Simulation summary

Compound; Space group; Case; experiment; Functional; Atomic volume [A^3/atom]
trigonal BaTlO₆I; P312; -; -; PBEsol+D3; 16.9
cubic MgZrIrAl; F4̄3m; -; -; GGA-PBEsol; 16.3
hexagonal Ti₃Ru₃GeSi₂; P6̄2m; -; -; optB86b-vdW; 14.6
cubic Rh₄Sn₃Pb₅; P4̄3m; +2.4% uniaxial strain along [110]; -; AM05; 22.7
orthorhombic LiSe; Immm; -; -; r²SCAN; 19.2
Si-III; -; -1.6% biaxial strain in the (001) plane; unstrained Si (Ia-3): volume 18.26 Å³/atom (diffraction); SCAN; 17.7
tetragonal La₄Au₂O; I4/mmm; -; -; GGA-PBEsol; 26.0
Cu2ZnSnS4; I-42m; -; Cu2ZnSnS4 (I-4): volume 20.02 Å³/atom (293 K, diffraction); BEEF-vdW; 20.9